Calculated properties

- Ge3Bi2Te6 (R3m), +0.75% uniaxial strain along [11-20]: r²SCAN+rVV10 lattice constant a 4.241 Å, lattice constant c 64.52 Å, density 6.915 g/cm³, mean distance to the nearest neighbour 2.933 Å, shortest distance from Bi to its first shell of neighbours 3.038 Å, longest distance from Bi to its first shell of neighbours 3.252 Å; vs experiment: unstrained Ge3Bi2Te6 (R3m): density = 7.15 g/cm³ (directly measured density); unstrained Ge3Bi2Te6 (R3m): a = 4.273 Å (powder X-ray diffraction)
- chalcopyrite cadmium silicon diphosphide, +1.5% (001) biaxial strain: DFT (PBEsol) mean electron mass 0.35 m_e
- Ni$_3$Co$_4$Cu (No. 12): DFT (PBEsol) net moment 1.02 μB/atom
- BWO (Bi$_2$WO$_6$) (No. 41), -1.5% (001) biaxial strain: hybrid DFT (HSE06) mean electron mass 1.36 m_e
- carbon dioxide (CO$_2$) (No. 60): r²SCAN+rVV10 calculated band gap 7.26 eV
- Ga$_2$SbP (No. 26): GAM bulk modulus 54 GPa
- Ni4Ag5 (I4/mmm): DFT (r2SCAN) bulk modulus 127 GPa
- HfLiRbF$_6$ (No. 149): r²SCANh calculated band gap 9.29 eV
- SnGeSi (No. 164): HISS density of states within about 0.2 eV of the Fermi level 0.083 states/eV per atom
- iron disilicide (FeSi$_2$) (No. 64): DFT (r2SCAN) volume 12.2 Å³/atom; vs experiment: volume = 12.54 Å³/atom (diffraction)
- La$_6$O$_6$SeS$_2$ (No. 162): MACE-MPA-0 (machine-learned potential) lowest optical phonon at the zone centre (negative if imaginary) 86.52 cm⁻¹
- C$_3$Br$_3$N$_3$ (No. 15): rVV10 mean distance from the Br site to its first shell of neighbours 1.901 Å
- Ga$_4$Mn (No. 229), -1% (110) biaxial strain: DFT (PBEsol) (remark: not the ground state) energy relative to the unstrained cell 2.485 meV/atom, mean in-plane stress, positive in tension -2.372 GPa
- IrV$_5$ (No. 65), at 4 GPa: DFT (PBEsol) reflectance at 589 nm 62.14 %, refractive index at 589 nm 3.490, extinction coefficient at 589 nm 4.088, refractive index at 193 nm 1.069, extinction coefficient at 193 nm 2.588
- SnGeO$_4$ (No. 65), -1.2% (100) biaxial strain: DFT (r2SCAN) longest distance from Ge to its first shell of neighbours 1.919 Å, strain normal to the (100) plane 0.559 %
- Al$_2$NP (No. 51): PET-MAD-S 1.6+D3(BJ) (machine-learned potential) energy of formation -0.73 eV/atom